C2H6N4S2 (No. 14) was studied in rVV10, where its hole mass (harmonic mean over directions) equals 2.385 m_e. Within DFT-r2SCAN, GaAlBi2 (Pmm2) (+3% biaxial strain in the (001) plane) is found to have a volume of 33.1 Å³ per atom. Within MS1, EuCuSBr (No. 129) is found to have a density of states within about 0.2 eV of the Fermi level of 1.638 states/eV per atom, a spin polarisation near the Fermi level of 97.74 % and a largest spin moment on one atom of 6.587 μB. Within DFT-r2SCAN, Zr2NiGeSi (No. 12) (-1.2% equibiaxial strain in (001)) is found to have a lattice constant a of 9.765 Å, a lattice constant b of 3.860 Å, a lattice constant c of 9.673 Å, a density of 7.026 g/cm³, a mean distance to the nearest neighbour of 2.480 Å and a shortest distance from Ni to its first shell of neighbours of 2.252 Å. DyNb2Al4 (No. 139) was studied in DFT-PBEsol, where its formation energy equals -0.40 eV per atom. TiNi7 (P-6m2) was studied in DFT-r2SCAN, where its formation energy equals -0.15 eV per atom. YTaN2O (No. 12) was studied in DFT-r2SCAN (remark: doubtful: it includes the strain energy of another functional's geometry), where its formation energy equals -2.15 eV per atom. RuCo2Ir2ZnGa2 (No. 99) was studied in rVV10 (remark: doubtful: it includes the strain energy of another functional's geometry), where its formation energy equals -0.07 eV per atom. Within rev-vdW-DF2, AgAlOSe (No. 129) is found to have a formation energy of -1.09 eV per atom. Within DFT (LDA), rock-salt MgS (Fm-3m) is found to have a calculated band gap of 2.48 eV. Within MS0, IrPt2Al4 (No. 12) (remark: doubtful: it includes the strain energy of another functional's geometry) is found to have a formation energy of -0.76 eV per atom. Within revTPSS, Pb4CdS3Se2 (No. 107) is found to have a calculated smallest direct gap of 0.625 eV. Within r²SCAN+D3(BJ), TiMoS4 (No. 187) (+1% equibiaxial strain in (0001)) is found to have a volume of 18.7 Å³ per atom. Y2TiMoCSi2 (P1) was studied in PBEsol+DMFT, where its largest lasting moment of a d shell in the paramagnet equals 0.317 μB, its largest instantaneous moment of a d shell equals 1.736 μB and its mass enhancement of the quasiparticles equals 1.159. CuVF6 (R-3) was studied in DFT-r2SCAN, where its volume equals 11.8 Å³ per atom. Within PET-OMAD-S (machine-learned potential), Au2Cu4Sn3 (No. 12) is found to have a bulk modulus of 93 GPa. Within DFT-r2SCAN, W3Ru2Ni (No. 123) is found to have a formation energy of 0.11 eV per atom. ScHfRuIn (No. 99) was studied in SCAN, where its volume equals 18.9 Å³ per atom. Within DFT-PBEsol, CaIn (No. 221) (with the lattice vectors of CaLi) is found to have a bulk modulus of 23 GPa. Li2CdSiS2Se2 (No. 9) (-1.5% equibiaxial strain in (001)) was studied in DFT-PBEsol, where its electron effective mass equals 0.22 electron masses. Within PET-MAD-S 1.6+D3(BJ) (machine-learned potential), Fr2KI3 (P-3m1) (P3m1 order with 33% unlike pairs) is found to have a bulk modulus of 10 GPa. ZrFe2In5 (No. 139) was studied in rMS-RPBEl, where its magnetic moment equals 0.59 μB per atom. W3MoSe6Te2 (No. 25) (+4.5% shear deformation between [010] and [001]) was studied in rev-vdW-DF2, where its calculated band gap equals 0.81 eV. PtCo3 (Pm-3m) was studied in DFT-PBEsol, where its magnetic moment equals 1.39 μB per atom. In3Al2N2Sb3 (R3m) was studied in DFT-r2SCAN, where its formation energy equals 0.01 eV per atom. Within DFT-HSE06, Zr2TaSb (No. 123) is found to have a calculated band gap of 0.00 eV. Within DFT-PBEsol, rock-salt SrS (Fm-3m) is found to have a calculated band gap of 2.33 eV. In the lab, it shows a band gap of 4.1 eV. B19 VPt (No. 51) (at 10 GPa) was studied in MEAM (force field), where its volume equals 13.5 Å³ per atom. In the lab, VPt (P4/mmm) at ambient pressure shows a volume of 14.08 Å³/atom (diffraction). BaSrSc4O8 (No. 216) was studied in evGW0@r²SCAN, where its calculated band gap equals 5.56 eV. Within PET-OMat-S (machine-learned potential), WRu3CoSi5 (P4mm) (+2.4% biaxial strain in the (001) plane, other dimensions held) is found to have an energy relative to the unstrained cell of 22.45 meV/atom and a mean in-plane stress, positive in tension of 11.26 GPa. NaLaIn2I6 (R3) was studied in AM05, where its hole mass (harmonic mean over directions) equals 1.302 m_e. GaIn3AlN5 (No. 160) (uniaxial strain ∥ [11-20]: -2.25%) was studied in HISS, where its calculated band gap equals 1.78 eV.